Q: What does PBEsol+DMFT give for Ni2ZrP2 (#139) (under biaxial strain of -0.5% in the (100) plane)?
A: The largest lasting moment of a d shell in the paramagnet is 0.000 μB, the largest instantaneous moment of a d shell is 0.951 μB and the mass enhancement of the quasiparticles is 1.073.

Q: What does DFT-PBEsol give for Y2ScPt6Pd3 (C2/m) (-1.5% biaxial strain in the (010) plane)?
A: The density of states within about 0.4 eV of the Fermi level is 0.669 states/eV per atom, the energy relative to the unstrained cell is 7.773 meV/atom and the mean in-plane stress, positive in tension is -5.159 GPa.

Q: What does hybrid DFT (HSE06) give for Al4PAs2Sb (#111) (under uniaxial strain of +2.4% in the [110] direction, other dimensions fixed)?
A: The computed band gap is 1.2 eV.

Q: What does SOGGA give for Sn3Ge2S10 (#164)?
A: The computed smallest direct gap is 0.838 eV.

Task: estimate the PET-OMat-S (machine-learned potential) result for WFeBa2O6 (#225).
Answer: lowest optical phonon at the zone centre (negative if imaginary) 107.1 cm⁻¹

Q: What does DFT (r2SCAN) give for Ti3NbTa2C3 (#156)?
A: The density of states within about 0.2 eV of the Fermi level is 0.961 states/eV per atom.

Task: estimate the OFR2 result for Al6PAs5 (C222) (+0.75% biaxial strain in the (001) plane).
Answer: energy relative to the unstrained cell 0.816 meV/atom and mean in-plane stress, positive in tension 0.855 GPa

Task: estimate the DFT-PBEsol result for Ca2AuN (R-3m) (remark: doubtful).
Answer: mean electron mass 0.13 electron masses

Task: estimate the DFT-PBEsol result for Ca5SrO6 (#12) (remark: doubtful).
Answer: mean electron mass 0.54 electron masses

Q: What does BEEF-vdW give for Nb2ZrSi2 (#127)?
A: The energy of formation is -0.7 eV per atom.

Q: What does rMS-RPBEl give for hexagonal zinc(II) selenide?
A: The computed band gap is 1.6 eV.
Experimentally, ZnSe (P63mc) has a band gap of 2.87 eV (at 15 K, by transmission spectroscopy, on a single crystal).

Task: estimate the DFT (r2SCAN) result for Pd6ZrSc (#123).
Answer: resistivity at 300 K 7 μΩ cm